Simulation summary

- orthorhombic O$_7$PTmW in P2$_1$2$_1$2$_1$, orthorhombic: r2SCAN+rVV10 average volume per atom 12.2 Å³ per atom
- tetragonal Br$_6$CrCsGeTl in I4/m, tetragonal: r2SCAN+rVV10 average volume per atom 30.9 Å³ per atom
- PtSc2O4 in P21/c, no spin: r2SCAN average volume per atom 11.7 Å³ per atom
- trigonal Be$_4$MgN$_4$Zn in P$\bar{3}$m1, trigonal: r2SCAN average volume per atom 7.6 Å³ per atom
- perovskite potassium trifluoronickelate: HSE06 average volume per atom 13.1 Å³ per atom
- tetragonal AsB$_2$Cr$_5$ in I4/mcm, tetragonal: r2SCAN average volume per atom 10.9 Å³ per atom
- tetragonal PtSb$_2$Si in P4/mmm, tetragonal: r2SCAN+rVV10 average volume per atom 22.8 Å³ per atom
- monoclinic CrIrSi$_2$ in P2$_1$/c, monoclinic: r2SCAN average volume per atom 13.7 Å³ per atom
- cubic K2SiF6 in Fm-3m: r2SCAN average volume per atom 14.4 Å³ per atom; vs experiment: volume = 14.99 Å³/atom (diffraction)
- trigonal Hg$_2$O$_5$Zn$_3$ in P$\bar{3}$m1, trigonal: r2SCAN+rVV10 average volume per atom 11.2 Å³ per atom
- MgZnBeS3 in Pca21: r2SCAN+rVV10 average volume per atom 18.4 Å³ per atom
- monoclinic Ru$_2$SrTe$_5$ in P2$_1$/c, monoclinic: r2SCAN average volume per atom 27.0 Å³ per atom